r2SCAN+rVV10 predicts that KNaSn2Br6 in R3 has a volume of 35 Å3/atom.
DFT-r2SCAN predicts that strontium hydroxyfluoride (Sr(OH)F) in Pmn21 has a heat of formation of -2.8 eV per atom.
DFT-r2SCAN gives YB3O6 in P-6m2 a heat of formation of -2.9 eV per atom.
DFT-r2SCAN predicts that monoclinic NbO(PO4) in P21/c has a net spin moment of 0.0 μ_B/atom.
DFT-PBEsol predicts that BaHg2Sb2 in I4/mmm has a computed energy gap of 0.0 eV.
Boltzmann equation in PET-MAD (on a structure that the potential relaxed and DFT didn't) gives Cs3SbTe3 in R3m (temperature: 300) an average κL at room temperature (MLIP, BTE) of 0.30 W/mK, a largest eigenvalue of the κl tensor at room temperature (MLIP + BTE) of 0.50 W/mK, a Boltzmann-transport lattice thermal conductivity κl along the poorest-conducting direction at room temperature from a machine-learned force field of 0.20 W/mK, a κL anisotropy (max/min) at room temperature from the phonon BTE with an ML potential of 2.06, a directionally averaged lattice thermal conductivity κL of the isotopically pure crystal at room temperature from the phonon BTE with an ML potential of 0.30 W/mK and a mean frequency-normalised phonon linewidth at room temperature from MLIP-based Boltzmann transport of 4.6 %.
DFT-r2SCAN gives NaYBr4 in P2/c a volume of 33 Å3/atom.
DFT-r2SCAN gives SZO (SrZrO3) in R-3c (remark: without LO-TO splitting) a highest phonon wavenumber at q = 0 (without LO–TO splitting) of 801 cm⁻¹.
DFT-r2SCAN predicts that PrRu2B2 in Fddd has a volume of 15 Å3/atom.
r2SCAN+rVV10 gives CaSnSiS4 in P21 a volume of 23 Å3/atom.
In experiments on Na2GeO3 (Cmc21), the volume is 13.83 Å³/atom (diffraction). r2SCAN+rVV10 gives sodium germanate (Na2GeO3) in Cmc21 a volume of 14 Å3/atom.
DFT-r2SCAN gives Mg2Rh3Ge in P63/mmc a volume of 16 Å3/atom.
DFT-r2SCAN gives RbLuHfO4 in P2/m a density ρ of 6.66 g/cm³, a decomposition energy (negative if stable) of 50 meV/atom and an atomisation energy per atom of 6.57 eV per atom.
DFT-r2SCAN predicts that Rh3Be2 in I4/mmm has a net spin moment of 0.0 μ_B/atom.
As measured, NaHg2 (P6/mmm) has a volume of 23.58 Å³/atom (diffraction). DFT-r2SCAN predicts that NaHg2 in P6/mmm has a volume of 24 Å3/atom.
Experimentally, YFe2 (Fd-3m) has an ordered moment of 1.77 μB (MgCu2 type, for Fe) and a saturation moment per atom of 0.9333 μB. DFT-PBE gives C15 YFe2 in Fd-3m a largest atomic magnetic moment of 1.95 μB, a saturation magnetisation μ_0M_s of 0.77 T, a magnitude of the spin polarization at the Fermi level of 1 % and an energy of the lowest non-ferromagnetic order relative to the ferromagnetic state of 85 meV per magnetic atom.
DFT-r2SCAN gives KAsH2 in Cm a volume of 22 Å3/atom.
r2SCAN+rVV10, averaged at 300 K gives Mo2Te3Se in P3m1 a ⟨mh*⟩ of 1.618 mₑ.
DFT-r2SCAN predicts that UMoCo2 in P2221 (remark: the magnetic order is undecided) has a largest atomic magnetic moment of 0.40 μB, a saturation magnetisation μ_0M_s of 0.00 T, a magnitude of the spin polarization at the Fermi level of 0.0 % and an energy of the lowest non-ferromagnetic order relative to the ferromagnetic state of -1 meV per magnetic atom.
r2SCAN, from the optical spectrum gives CuGaAl in P4mm a ħω_p (Drude) of 7.28 eV.
DFT-HSE06 gives KNa2AuO2 in Pnnm a computed energy gap of 3.6 eV.
DFT-r2SCAN predicts that Fe3GaN in R-3m has a density ρ of 7.49 g/cm³, a decomposition energy (negative if stable) of 175 meV/atom, an atomisation energy per atom of 4.41 eV per atom and a Fermi-level density of states of 0.19 per eV per atom.
DD-r2SCANH with spin-orbit coupling gives Li2GeTeO6 in R3 a DD-r2SCANH minimum direct gap minus fundamental gap of 0.20 eV.
DFT-PBE predicts that Li2SbBr4 in I4/mmm has a volume of 28 Å3/atom.